{"compound": "AgBSe₂", "space_group": "I4̄2d", "method": "r2SCAN", "lowest optical phonon at the zone centre (negative if imaginary) [cm⁻¹]": 26.98}
{"compound": "Ba₂LaRuO₆", "space_group": "P1̄", "method": "HSE06", "volume [Å³/atom]": 16, "measured": "volume = 15.59 Å³/atom (diffraction)"}
{"compound": "VHfS₄", "space_group": "I4̄", "system": "alternating spin-up and spin-down (001) planes", "method": "MS-B86bl", "remark": "doubtful: it includes the strain energy of another functional's geometry", "energy relative to the ferromagnetic start [meV per V atom]": 28.29}
{"compound": "LiZn2ScO4", "space_group": "Ama2", "method": "PBEsol", "remark": "doubtful", "hole mass (harmonic mean over directions) [m_e]": 3.463}
{"compound": "CsCl-type PdAl", "system": "uniaxial [111] strain of +1%", "method": "rev-vdW-DF2", "volume [Å³/atom]": 14}
{"compound": "C28H12F4N4O2S2", "space_group": "P-1", "method": "rVV10", "remark": "doubtful: two programs disagree under rVV10", "hole mass (harmonic mean over directions) [m_e]": 1.375}
{"compound": "Sr₂LiAuO₄", "space_group": "P4/mmm", "method": "LDA", "calculated band gap [eV]": 1.2}
{"compound": "HgSbP", "space_group": "R3m", "method": "RPA@r²SCAN", "remark": "doubtful: it includes the strain energy of another functional's geometry", "formation energy [eV/atom]": 0.2}
{"compound": "Bi₈Te₃", "space_group": "R3̄m", "system": "under 6 GPa pressure", "method": "r2SCAN", "lattice constant a [Å]": 4.377, "lattice constant c [Å]": 63.04, "density [g/cm³]": 9.787, "mean distance to the nearest neighbour [Å]": 3.034, "shortest distance from Bi to its first shell of neighbours [Å]": 3.009, "longest distance from Bi to its first shell of neighbours [Å]": 3.174}
{"compound": "bcc Ar", "system": "under 4 GPa pressure", "method": "HSE06+D3", "calculated band gap [eV]": 10.8, "measured": "Ar (Fm-3m) at ambient pressure: band gap = 14.15 eV"}
{"compound": "BaCo₃Ni₂", "space_group": "P6/mmm", "method": "PBEsol", "bulk modulus [GPa]": 123}
{"compound": "C₁₄H₁₂N₂S₄", "space_group": "P1̄", "method": "r²SCAN+D3(BJ)", "lowest optical phonon at the zone centre (negative if imaginary) [cm⁻¹]": 55.40}